First-principles data

NaMgBO3 (space group C2/c, #15) by r²SCAN => volume 9.9 Å³ per atom; vs experiment: volume = 10.02 Å³/atom (295 K, diffraction)
TlLaO2 (space group P63/mmc) by HSE06 => formation energy -2.26 eV per atom
SrRu2O6 (space group P-31m, #162) by PBE => volume 14.1 Å³ per atom
BaPbMgF6 (space group I4mm, #107) by r²SCAN => volume 14.3 Å³ per atom